First-principles data

Calculations on delafossite silver indium oxide (space group R-3m) with HSE06+D3 yield a theoretical electronic band gap of 1.70 eV. Measurements on AgInO2 (R-3m) find an optical gap of 1.9 eV (optical onset).

With r²SCAN, we obtain for Y4GeSe3 (space group I4/mmm) a volume of 24.4 Å³ per atom.

With r²SCAN, we obtain for the (10-13) surface of Sc2Zr3N4 (space group P-3m1) a meta-GGA (r2SCAN) adsorption energy for *F of -3.23 eV.

With LDA, we obtain for hexagonal YIr<sub>3</sub>B<sub>2</sub> (space group P6/mmm) a G-modulus of 139 GPa and an E-modulus of 357 GPa.

With r²SCANh, we obtain for rhombohedral Bi<sub>3</sub>InTe<sub>6</sub> (space group R3m) a theoretical electronic band gap of 0.83 eV.

Calculations on rhombohedral ScInO<sub>3</sub> (space group R-3) with HSE yield a volume of 12.2 Å³ per atom.

With DD-RSH-CAM, as a correction to r²SCAN, we obtain for the (10-1) surface of monoclinic Sr<sub>2</sub>SiS<sub>4</sub> (space group P2<sub>1</sub>/m) (atoms: as cut) a depth of the valence band maximum below the vacuum level from DD-RSH-CAM of 4.90 eV and an electron affinity χ calculated with DD-RSH-CAM of 0.11 eV.

Calculations on rhombohedral RbSnF<sub>3</sub> (space group R-3) with r²SCAN yield an optical dielectric constant calculated with r2SCAN of 2.47.

Calculations on the (301) surface of beta-tantalum (space group P4<sub>2</sub>/mnm) with r²SCAN yield a WF of 3.86 eV. As measured, Ta (bcc, Im-3m) has a work function of 4.1 eV (average apparent electron work function).

With r²SCAN, we obtain for La2CuS4 (space group P21/c) a net spin moment of 0.00 Bohr magnetons per atom.

With r²SCAN, we obtain for a neutral O vacancy in Ba3MgIr2O9 (space group P63/mmc) a change in total supercell magnetisation on introducing a vacancy of 0.00 μ_B.

With GGA-PBEsol, we obtain for the point defect Li<sub>i</sub> in triclinic HoY<sub>3</sub>Fe<sub>4</sub>Ge<sub>8</sub>O<sub>28</sub> (space group P1) (remark: may include the filling of a band) a Li binding energy (one added atom) of 1.76 eV and a single-Li insertion potential of 1.76 V.

Calculations on orthorhombic ScSi<sub>3</sub> (space group Cmcm) with r²SCAN yield a G-modulus of 73 GPa and an E-modulus of 175 GPa.

Calculations on orthorhombic Sr<sub>11</sub>Sb<sub>10</sub> (space group Immm) with r²SCAN yield a mass density of 4.98 g cm⁻³, a formation energy with respect to competing phases of 14 meV atom⁻¹, a cohesive energy per atom of 3.34 eV/atom and an electronic density of states at the Fermi level N(E<sub>F</sub>) of 0.09 per eV per atom.

With RPBE, we obtain for the (112) surface of tetragonal BiIn<sub>3</sub>Te<sub>2</sub> (space group I4/mmm) (remark: perhaps lowered by a distortion) an E<sub>surf</sub> of 0.16 J m-2.

With r²SCAN+rVV10, we obtain for trigonal TaSeS (space group P3m1) a volume of 20.7 Å³ per atom.